{"formula": "ordered Ba0.5Sr0.5ZrO3", "sg": "Imm2, no. 44", "xc": "MACE-MPA-0 (machine-learned potential)", "lowest zone-centre optic mode frequency (negative when imaginary) [cm⁻¹]": -35.28}
{"formula": "antiperovskite Ca3SnO", "case": "biaxially strained by -1.5% in the (001) plane", "experimental value": "unstrained Ca3SnO (Pm-3m): volume = 22.59 Å³/atom (diffraction)", "xc": "optB86b-vdW", "volume per atom [A^3/atom]": 22}